First-principles data

## Hf2TaSe4Te2 (P3m1)
r2SCAN+D3(BJ) results
lattice constant a: 3.732 Å
lattice constant c: 19.28 Å
density: 7.919 g/cm³
mean distance to the nearest neighbour: 2.687 Å

## CdGa2S4 (P-42m)
BLYP results
mean electronic relative permittivity: 5.765
long-wavelength refractive index (mean over directions): 2.401
birefringence (extraordinary less ordinary index): -0.041
lab value: CdGa2S4 (I-4): refractive index 2.3 (in the basal plane); CdGa2S4 (I-4): electronic permittivity 6.2 (along c, 300 K)